Computed values

Formula, Space group, Method, Result, lab value
rhombohedral GaRuO3 (gallium ruthenium oxide), No. 155, r2SCAN, calculated minimum vertical gap between the valence and conduction bands 0.47 eV, -
Rb7Li5Cd3Mn2Fe2S14, Cm, HSE06, calculated minimum vertical gap between the valence and conduction bands 2.07 eV, -
tetragonal AlCdGeAs3, No. 82, r2SCAN+rVV10, calculated minimum vertical gap between the valence and conduction bands 0.90 eV, -
monoclinic BiGeSe4, No. 14, r2SCAN+rVV10, calculated minimum vertical gap between the valence and conduction bands 1.59 eV, -
monoclinic KNbMoO6 (potassium niobium molybdenum oxide), No. 9, HSE06, calculated minimum vertical gap between the valence and conduction bands 4.34 eV, -
monoclinic Ca2PdZrO6 (calcium palladium zirconium oxide), No. 11, r2SCAN, calculated minimum vertical gap between the valence and conduction bands 0.88 eV, -
monoclinic Ca2GaC2N5, No. 11, r2SCAN, calculated minimum vertical gap between the valence and conduction bands 2.25 eV, -
orthorhombic Zn2WO5 (zinc tungsten oxide), No. 18, r2SCAN, calculated minimum vertical gap between the valence and conduction bands 2.59 eV, -
monoclinic MnCrTh2S6 (manganese chromium thorium sulfide), No. 14, HSE06, calculated minimum vertical gap between the valence and conduction bands 1.87 eV, -
monoclinic Zn2Sr2SiN4, No. 14, r2SCAN, calculated minimum vertical gap between the valence and conduction bands 0.80 eV, -
Be2TiO4, C2/c, HSE06, calculated minimum vertical gap between the valence and conduction bands 4.46 eV, -
orthorhombic PtSiS3, No. 51, r2SCAN+rVV10, calculated minimum vertical gap between the valence and conduction bands 1.72 eV, -
Ag3GaSiO5, P21/c, r2SCAN, calculated minimum vertical gap between the valence and conduction bands 1.21 eV, -
tetragonal SrAu4S3 (strontium gold sulfide), No. 87, r2SCAN, calculated minimum vertical gap between the valence and conduction bands 1.89 eV, -
orthorhombic NiGeWO6, No. 60, r2SCAN+U, calculated minimum vertical gap between the valence and conduction bands 2.96 eV, -
TlAg2IO6, R-3, HSE06, calculated minimum vertical gap between the valence and conduction bands 0.30 eV, -
cubic Cs8PtAu6 intermetallic, No. 225, HSE06, calculated minimum vertical gap between the valence and conduction bands 1.74 eV; calculated band gap with SOC 1.50 eV, -
orthorhombic PtIrBr7 (platinum iridium bromide), No. 62, r2SCAN+rVV10, calculated minimum vertical gap between the valence and conduction bands 1.30 eV, -
orthorhombic AlHfVO6 (aluminum hafnium vanadium oxide), No. 19, r2SCAN, calculated minimum vertical gap between the valence and conduction bands 1.78 eV, -
trigonal Na2MgSc2Te5 (sodium magnesium scandium telluride), No. 156, HSE06, calculated minimum vertical gap between the valence and conduction bands 2.22 eV; calculated band gap with SOC 1.26 eV, -
Nb2V4O9, P-3c1, HSE06, calculated minimum vertical gap between the valence and conduction bands 1.39 eV, -
orthorhombic V2O3 (vanadium oxide), No. 60, r2SCAN+U, calculated minimum vertical gap between the valence and conduction bands 0.06 eV, V2O3 (C2/c): band gap 0.6 eV (at an unstated temperature)
triclinic Ba2NiPdO5 (barium nickel palladium oxide), No. 2, r2SCAN+U, calculated minimum vertical gap between the valence and conduction bands 0.42 eV, -
orthorhombic AgNaSiF6, No. 33, r2SCAN, calculated minimum vertical gap between the valence and conduction bands 3.96 eV, -